When AlBSb2 (R3m, rhombohedral) is calculated with PBE, the volume is 24 Å³ per atom. When trigonal Se (-1.2% biaxial strain in the (10-10) plane) is calculated with PET-OMat-S+D3(BJ) (machine-learned potential), the volume is 25 Å³ per atom. When unstrained Se (P3121) is measured, the volume is 27.26 Å³/atom (diffraction). When ordered BaZr0.5Ti0.5Se3 (Pmm2, orthorhombic) (at 6 GPa) is calculated with AM05, the volume is 25 Å³ per atom. We ran SCAN on TiGeO4 (Cmmm) and found that its volume is 10 Å³ per atom. When In4O8Si (C2/m, monoclinic) is calculated with r2SCAN, the volume is 13 Å³ per atom. When ordered SnS0.5Te0.5 (R-3m, rhombohedral) is calculated with SCAN, the volume is 28 Å³ per atom. We ran r2SCAN on La2LuAl3O9 (Cmmm) (at 3 GPa) and found that its volume is 10 Å³ per atom. We ran MEAM (force field) on CSi7 (Amm2, orthorhombic) (+2.4% biaxial strain in the (100) plane) and found that its volume is 18 Å³ per atom. We ran PBE on ordered Sn0.25Ge0.75S0.5Se0.5 (Imm2, orthorhombic) (at 1 GPa) and found that its volume is 23 Å³ per atom. We ran PET-OMAD-S (machine-learned potential) on ordered Mg0.5Zn0.5O (P-4m2, tetragonal) (at 10 GPa) and found that its volume is 11 Å³ per atom. When ordered Ge1.5Si1.5N4 (Pm, monoclinic) is calculated with PET-MAD-S 1.6 (machine-learned potential), the volume is 11 Å³ per atom. When AgCuPdSn (R3m) (at 3 GPa) is calculated with PBEsol, the volume is 16 Å³ per atom. We ran PBEsol on CaMgMnO4 (Fmm2, orthorhombic) and found that its volume is 11 Å³ per atom. We ran GFN1-xTB (tight binding) on PtCu6 (R-3m) (at 10 GPa) and found that its volume is 13 Å³ per atom. When antiferrodistortive O3SrTi (-1.5% uniaxial strain along [001]) is calculated with rigid-ion Morse (force field) (remark: doubtful), the volume is 12 Å³ per atom. In the lab, unstrained O3SrTi (I4/mcm) shows a volume of 11.84 Å³/atom (diffraction). When Al3Ti2N3O4 (I-4m2) (at 8 GPa) is calculated with PBE, the volume is 11 Å³ per atom.